ZrHfCN (P-6m2, No. 187) (4/4 SL) was studied in MACE-MPA-0 (machine-learned potential), where its volume equals 12.5 Å³/atom.

Within r2SCAN, TiWO4 (Cmmm) (1 + 1 superlattice) is found to have a density of states within about 0.4 eV of the Fermi level of 0.550 states/eV per atom.

rock-salt NaCl (Fm-3m) was studied in LDA, where its mean electron effective mass equals 0.38 m_e.

In experiments on InSb0.5As0.5 (alloy, zinc blende, F-43m), the band gap is 0.11 eV (film, 5 K, magneto-infrared transmission). ordered InSb<sub>0.5</sub>As<sub>0.5</sub> (P3m1, No. 156) (4/4 SL) was studied in PBEsol, where its computed band gap equals 0.00 eV.

Within LAK, HgTlPt<sub>2</sub>Mg<sub>2</sub>Si<sub>2</sub> (P3m1, No. 156) (1/1 SL) is found to have a density of states within about 0.4 eV of the Fermi level of 0.289 states/eV per atom.

A sheet of SnSeTe was studied in r2SCAN+D3(BJ), where its density of states within about 0.2 eV of the Fermi level equals 0.304 states/eV per atom.

Within r2SCAN, PbMgSe2 (P63mc) is found to have a mean electron effective mass of 0.75 m_e.

Sr<sub>4</sub>As<sub>2</sub>O (I4/mmm, No. 139) was studied in r2SCAN, where its mean electron effective mass equals 0.29 m_e.